Simulation summary

formula, space group, functional, computed band gap [eV], experiment
La5Pt2Bi3Sb2, P-3m1, HSE, 0.00, -
Gd7HfV7SiO32, #42, HSE, 4.34, -
Cs2Li3CuTe3, #12, HSE06+D3, 1.88, -
ScSbO4, #30, r2SCAN+rVV10, 3.25, -
AlTaO4, C2/m, HSE, 5.75, -
In7AsP6, I-4m2, HSE06 with spin-orbit coupling, 1.18, -
Rb4(SO4)Te, Pmc21, HSE, 3.14, -
Li2O, Pnma, GW (G₀W₀@r2SCAN), 9.06, Li2O (Fm-3m): band gap = 8.0 eV